First-principles data

When Ta3Pd (Cmcm) is calculated with HSE06, the E_form is -0.11 eV/atom.

When monoclinic lead tetragermanate (C2, no. 5) is calculated with HSE12s, the calculated lowest direct bandgap is 5.507 eV, the G_Hill is 53.95 GPa, the polycrystalline Young's modulus (Hill) is 140.6 GPa, the Poisson's ratio νH in the Hill approximation is 0.302, the speed of sound (longitudinal, polycrystalline) is 5.621 km/s and the speed of sound (shear waves, polycrystal) is 2.991 km/s.

When rhombohedral Al₂Au₂Mg₂Sr (R3̄m, no. 166) is calculated with HSE06, the volume per atom is 22.6 Å³ per atom.

When trigonal Al₅Ru₄Ni (P3m1, no. 156) is calculated with PBEsol, the E_form is -0.21 eV/atom.

When AuSb3O6 (P2/m) is calculated with WC, the Debye temperature from elastic constants is 260.8 K.

We ran MS-B86bl on trigonal tellurium (P3₁21, no. 152) (sheared by +5.4% between the [112̄0] and [11̄00] axes) (remark: doubtful: the gap is so narrow that the bands may be crossed or inverted) and found that its calculated lowest direct bandgap is 0.127 eV. As measured, unstrained Te (P3121) has a band gap of 0.33 eV (298 K).

We ran revTPSS on monoclinic ordered Ta₀.₅Nb₀.₅C (C2/m, no. 12) and found that its D(E) averaged from about 0.2 eV below to about 0.2 eV above EF is 0.434 states/eV per atom.

When tetragonal PbCoZrLi (P4₂22, no. 93) is calculated with HSE06, the magnetic moment is 0.36 μ_B/atom.

When orthorhombic ordered Hf₁.₅Zr₁.₅TaN (Fmmm, no. 69) is calculated with PET-OMAD-S (machine-learned potential), the softest optical mode frequency at q = 0 (negative if unstable) is 20.08 cm^-1.

When tetragonal ordered In₀.₆Ga₀.₄As₀.₆Sb₀.₄ (I4̄m2, no. 119) (-2.4% [100] uniaxial strain, lateral dimensions fixed) is calculated with HSE06, the calculated lowest direct bandgap is 0.254 eV.

We ran r²SCAN on rhombohedral Sn₃In₂Pd₃ (R3̄m, no. 166) and found that its volume per atom is 20.6 Å³ per atom.

We ran HSE06 on tetragonal Mg₄RbAs₃ (P4/mmm, no. 123) (cell parameters taken from RbMg₄Sb₃) and found that its mean nearest-neighbour distance is 2.905 angstrom and its As-site bond distance averaged over the first neighbor shell is 2.786 angstrom.

When ScGeSbSe4 (R3m) is calculated with rev-vdW-DF2 (remark: doubtful: the gap is so narrow that the bands may be crossed or inverted), the calculated lowest direct bandgap is 0.210 eV.

We ran mBEEF on trigonal MoZrSi₂C₄ (P3m1, no. 156) (P3m1 configuration, 30% heteroatomic pairs) (remark: doubtful: it includes the strain energy of another functional's geometry) and found that its E_form is 0.10 eV/atom.

When triclinic ordered Cs₂Sr₀.₅Ca₀.₅MgBi₂ (P1, no. 1) is calculated with r²SCAN (remark: doubtful), the directionally averaged hole effective mass (harmonic mean) is 1.925 mₑ.

We ran r2SCAN+SOC on CuAu I and found that its D(E) averaged from about 0.2 eV below to about 0.2 eV above EF is 0.302 states/eV per atom and its average vF is 10.84 10⁵ m/s.

When monoclinic ordered Mg₀.₈Hg₀.₂S₀.₈Te₀.₂ (Cm, no. 8) is calculated with MACE-MPA-0 (machine-learned potential) (remark: without LO-TO splitting), the highest phonon wavenumber at q = 0 (without LO–TO splitting) is 333 cm^-1.

When orthorhombic NiCo₁₀Fe (Pmm2, no. 25) (at 20 GPa) is calculated with r²SCAN, the D(E) averaged from about 0.4 eV below to about 0.4 eV above EF is 0.730 states/eV per atom, the spin polarization ratio near the Fermi energy is -65.53 % and the largest atomic spin magnetic moment is 2.590 μ_B.

When orthorhombic Au₂NaAs (Cmcm, no. 63) is calculated with SCAN (remark: doubtful: it includes the strain energy of another functional's geometry), the E_form is -0.38 eV/atom.

We ran PBEsol on orthorhombic magnesium titanate (Cmcm, no. 63) and found that its E_form is -2.96 eV/atom. In the lab, MgTiO3 (R-3) shows a formation enthalpy of -1570 kJ/mol (298 K, Kubaschewski's thermochemical tables).

We ran PBE0-1/3 on Na2Lu2SbCl5 (I4/mmm) (at 1 GPa) and found that its calculated lowest direct bandgap is 2.044 eV.

When monoclinic Ir₂FeCr (P2/m, no. 10) is calculated with r²SCAN (remark: doubtful: it includes the strain energy of another functional's geometry), the E_form is -0.06 eV/atom.

When C4H4O2 (P21) (+3% biaxial strain in the (001) plane, other dimensions held) is calculated with evGW@r2SCAN, the calculated lowest direct bandgap is 8.221 eV.

We ran MS0 on tetragonal CuCoO₄ (I4₁md, no. 109) (remark: doubtful: the run may have ended in a false, metastable or unconverged electronic or spin state) and found that its magnetic moment is 0.46 μ_B/atom.